Simulation summary

formula & space group & system & theory & remark & result & measured \\
\hline
cubic indium monotelluride & Fm$\bar{3}$m, #225 & Ru atom occupying an In lattice site ($\mathrm{Ru_{In}}$), 1 out of 16 & MS1 & - & electronic density of states near the Fermi level (within about 0.4 eV) 0.396 states/eV per atom & - \\
monoclinic Zr$_6$C$_3$O$_2$ & C2/m, #12 & - & DFT-PBEsol & - & V/N 13.4 Å3/atom & - \\
rhombohedral Sc$_8$C$_3$O & R$\bar{3}$m, #166 & neutral C self-interstitial ($\mathrm{C_{i}}$), 48-atom supercell, elemental reference states & DFT-HSE06 & doubtful: it includes the strain energy of another functional's geometry & E$_f$ -1.94 eV & - \\
TiAl3-type Pd$_3$In & I4/mmm, #139 & Y atom occupying an In lattice site ($\mathrm{Y_{In}}$), 20% Y doping & DFT (LDA) & - & electronic density of states near the Fermi level (within about 0.4 eV) 0.516 states/eV per atom & - \\
ScIrGa & Pnma & - & PET-MAD-S 1.6 (machine-learned potential) & - & V/N 17.0 Å3/atom & - \\
hexagonal tantalum digermanide & P6$_2$22, #180 & Na atom occupying a Ta lattice site ($\mathrm{Na_{Ta}}$), 16.7% Na doping & DFT-r2SCAN & - & electronic density of states near the Fermi level (within about 0.4 eV) 0.322 states/eV per atom & - \\
tetragonal Pt$_8$In & I4/mmm, #139 & (100) surface, 16.8-Å-thick slab & r2SCAN+SOC & - & electronic density of states near the Fermi level (within about 0.2 eV) 1.047 states/eV per atom & - \\
tetragonal CaRuCuSi$_2$ & I$\bar{4}$m2, #119 & - & DFT (LDA) & doubtful: it includes the strain energy of another functional's geometry & enthalpy of formation -0.54 eV atom⁻¹ & - \\
SrTa2O6 & C2/m & - & DFT-HSE06 & - & theoretical energy gap 5.83 eV & SrTa2O6 (phase not stated): band gap 4.4 eV (powder) \\
tetragonal CrAl$_8$ & I4/mmm, #139 & (001) surface, 5.9-Å-thick slab & DFT-HSE06 & - & electronic density of states near the Fermi level (within about 0.2 eV) 0.450 states/eV per atom; spin polarisation in the vicinity of the Fermi level -6.81 %; largest atomic spin magnetic moment 4.022 μ_B & - \\
PtPS & P213 & (001) surface, 8.7 Å film & DFT-HSE06 & doubtful: it includes the strain energy of another functional's geometry & E$_{surf}$ 0.20 J m-2 & - \\
Ba3Nb2TiO9 & P-3m1 & - & DFT-PBEsol & - & electronic density of states near the Fermi level (within about 0.4 eV) 0.235 states/eV per atom & - \\
KCuCl2 & - & (11-20) film, about 10 Å thick (on the ordered crystal's own axes), with Na for the outermost K & HISS & - & VBM depth below vacuum 7.43 eV & - \\
tetragonal Pt$_4$In & I4/m, #87 & - & PET-OMAD-S (machine-learned potential) & - & lowest zone-center optical phonon frequency (negative if imaginary) 85.13 cm⁻¹ & - \\
Rb2SiH5F & I4mm & neutral Rb vacancy, 36-atom cell & DFT-r2SCAN & - & M$_{tot}$ per cell 1 μ_B; largest atomic spin magnetic moment 0.035 μ_B & - \\
trigonal BaIrRhO$_6$ & P312, #149 & neutral F interstitial ($\mathrm{F_{i}}$), simulation box of 27 atoms & TM & - & electronic density of states near the Fermi level (within about 0.4 eV) 0.542 states/eV per atom & - \\
monoclinic LaVOSe$_2$ & C2/m, #12 & (010) surface, 3.9-Å-thick slab & DFT-HSE06 & doubtful & theoretical energy gap 1.54 eV & - \\
tetragonal Y$_4$CSn$_2$ & I4/mmm, #139 & neutral Sn-site vacancy ($\mathrm{V_{Sn}}$), 35-atom supercell, elemental reference states & r2SCAN+D3(BJ) & - & E$_f$ 4.01 eV & - \\
orthorhombic W$_5$Ag$_3$ & Immm, #71 & - & EAM (force field) & doubtful: it relaxed to a cell whose proportions differ from the given one's by over 8%; without LO-TO splitting & maximum zone-center phonon frequency (no LO-TO splitting) 220 cm⁻¹ & - \\
tetragonal InGa$_2$Te$_4$ & I$\bar{4}$2m, #121 & (101) surface, 16.3-Å-thick slab & rev-vdW-DF2 & doubtful: it includes the strain energy of another functional's geometry & E$_{surf}$ 0.33 J m-2 & - \\
orthorhombic zinc metagermanate & Pnma, #62 & Mg atom occupying a Ge lattice site ($\mathrm{Mg_{Ge}}$), 1 out of 8 & DFT-r2SCAN & - & lattice parameter along the a axis 5.112 Å; cell length b 7.395 Å; lattice parameter c 4.963 Å; doped-site bond distance d$_{avg}$, averaged over the 6 nearest neighbours 2.030 Å; relative change in volume per atom 1.292 % & - \\
orthorhombic PbSbO$_2$I & Cmcm, #63 & (100) surface, 8.6-Å-thick slab & HISS & - & theoretical E$_g$ (direct) 2.587 eV & bulk PbSbO2I (alloy, I4/mmm): band gap 2.48 eV (UV/Vis diffuse reflectance) \\
triclinic ordered Cd$_{0.25}$Zn$_{0.375}$Hg$_{0.375}$S$_{0.75}$Se$_{0.25}$ & P1, #1 & - & DFT-HSE06 & doubtful: it includes the strain energy of another functional's geometry & enthalpy of formation -0.60 eV atom⁻¹ & - \\
monoclinic ordered In$_{0.25}$Al$_{0.75}$As$_{0.25}$Sb$_{0.75}$ & Pm, #6 & neutral In-site vacancy ($\mathrm{V_{In}}$), 32-atom supercell, elemental reference states & DFT-HSE06 & doubtful: it includes the strain energy of another functional's geometry & E$_f$ 2.77 eV & - \\
hexagonal ScPdSi & P$\bar{6}$m2, #187 & - & DFT-HSE06 & - & theoretical energy gap 0.00 eV & ScPdSi (Pnma): band gap 0 eV (a metal, no gap) \\
monoclinic ordered Sn$_{0.25}$Si$_{0.75}$ & C2/m, #12 & neutral Sn self-interstitial ($\mathrm{Sn_{i}}$), simulation box of 32 atoms & DFT-r2SCAN & - & electronic density of states near the Fermi level (within about 0.4 eV) 0.179 states/eV per atom & - \\
monoclinic Sc$_6$Sb$_5$Se & C2/m, #12 & (010) surface, 18.3-Å-thick slab & DFT-PBEsol & - & electronic density of states near the Fermi level (within about 0.2 eV) 0.402 states/eV per atom & - \\
cubic MgAgSn & F$\bar{4}$3m, #216 & neutral Sn on the Ag site ($\mathrm{Sn_{Ag}}$), simulation box of 24 atoms & DFT-PBEsol & - & electronic density of states near the Fermi level (within about 0.4 eV) 0.309 states/eV per atom & - \\
CaMnOS & Cmc21 & (100) surface, 9.4 Å film & DFT-HSE06 & not the ground state & VBM depth below vacuum 4.71 eV & - \\
Hf3S2SeTe3 & R3 & sheet, 1 layer & rev-vdW-DF2 & - & work function Φ 4.86 eV & - \\
monoclinic lutetium orthosilicate & P2$_1$/c, #14 & Hf atom occupying a Lu lattice site ($\mathrm{Hf_{Lu}}$) (site 2 of 2), 1 out of 8 & DFT-HSE06 & doubtful: differences from other cells or methods may come from unequal k-meshes, smearings or other settings & largest atomic spin magnetic moment 0.277 μ_B & - \\
orthorhombic ordered Mg$_{0.5}$Cd$_{0.5}$Te & Pmc2$_1$, #26 & (110) surface, 7.9-Å-thick slab & DFT-r2SCAN & - & theoretical E$_g$ (direct) 2.399 eV & - \\